{"compound": "monoclinic Ac4N2SeO2", "space_group": "C2/m, no. 12", "method": "AM05", "computed band gap [eV]": 0.96}
{"compound": "CsNa2P", "space_group": "R-3m", "method": "SCAN0", "computed band gap [eV]": 1.61}
{"compound": "monoclinic In6BiSbTe4", "space_group": "C2/m, no. 12", "method": "hybrid DFT (HSE06)", "computed band gap [eV]": 0.00}
{"compound": "cubic Co4FeRu3", "space_group": "Im-3m, no. 229", "method": "DFT (LDA)", "computed band gap [eV]": 0.00}
{"compound": "Ca2HgF6", "space_group": "Immm", "system": "+2.4% biaxial strain in the (001) plane", "method": "AM05", "computed band gap [eV]": 3.13}
{"compound": "orthorhombic Ti3O", "space_group": "Cmcm, no. 63", "method": "DFT (r2SCAN)", "computed band gap [eV]": 0.00}
{"compound": "Cu2AlTlSe4", "space_group": "I-4", "method": "DFT (r2SCAN)", "remark": "doubtful: the gap is so narrow that the bands may be crossed or inverted", "computed band gap [eV]": 0.05}
{"compound": "rhombohedral K3PS3", "space_group": "R3m, no. 160", "method": "hybrid DFT (HSE06)", "computed band gap [eV]": 3.72}
{"compound": "Sr2CaAl", "space_group": "P4mm", "method": "r²SCAN-L", "computed band gap [eV]": 0.00}
{"compound": "tetragonal MgCo2B2", "space_group": "I4/mmm, no. 139", "method": "HISS+SOC", "computed band gap [eV]": 0.00}
{"compound": "cubic MgHfIrTl", "space_group": "F-43m, no. 216", "method": "DFT (LDA)", "computed band gap [eV]": 0.70}
{"compound": "La4As", "space_group": "Pm-3m", "method": "HISS+SOC", "computed band gap [eV]": 0.00}
{"compound": "HfV2In4", "space_group": "I4/mmm", "method": "HSE03+SOC", "computed band gap [eV]": 0.00}
{"compound": "3R-MoSe2", "space_group": "R3m", "system": "+2.4% biaxial strain in the (0001) plane, other dimensions held", "lab value": "MoSe2 (3-layer polytype, R3m): optical gap 1.4 eV (nanostructure, 2 layers, 4 K, photoluminescence)", "method": "DD-RSH-CAM", "computed band gap [eV]": 1.05}
{"compound": "MnIr", "space_group": "Pmma", "method": "hybrid DFT (HSE06)", "remark": "not the ground state; doubtful", "computed band gap [eV]": 0.00}
{"compound": "orthorhombic Fe4Co2Al3Si3", "space_group": "Imm2, no. 44", "method": "hybrid DFT (HSE06)", "computed band gap [eV]": 0.00}
{"compound": "MgZn4O5", "space_group": "I-4m2", "lab value": "Mg0.2Zn0.8O (wurtzite, P63mc): band gap 3.58 eV (film, 300 K, UV-Vis transmittance and reflectance)", "method": "DFT (PBEsol)", "computed band gap [eV]": 1.01}
{"compound": "monoclinic Ag3PdNi", "space_group": "P2/m, no. 10", "system": "at 4 gigapascals", "method": "DFT (PBEsol)", "computed band gap [eV]": 0.00}
{"compound": "2H-molybdenum(IV) telluride", "system": "ε_biax = -1% in the (0001) plane", "lab value": "unstrained MoTe2 (2H, P63/mmc): band gap 0.86 eV (300 K, near-infrared transmission in diamond anvil cell)", "method": "PBEsol+DMFT", "computed band gap [eV]": 0.79}
{"compound": "rhombohedral Na2LiInBr6", "space_group": "R3, no. 146", "method": "RS-DDH", "computed band gap [eV]": 5.41}
{"compound": "Co5Pd", "space_group": "P-3m1", "system": "at 15 GPa", "method": "hybrid DFT (HSE06)", "computed band gap [eV]": 0.00}
{"compound": "monoclinic PS2", "space_group": "P21, no. 4", "method": "GLLB-SC", "computed band gap [eV]": 2.65}
{"compound": "trigonal LiMn3S4F2", "space_group": "P-3m1, no. 164", "method": "hybrid DFT (HSE06)", "computed band gap [eV]": 0.00}
{"compound": "CrRh2Sn", "space_group": "I4/mmm", "system": "+2% uniaxial strain along [110], other dimensions held", "method": "HSE03", "computed band gap [eV]": 0.00}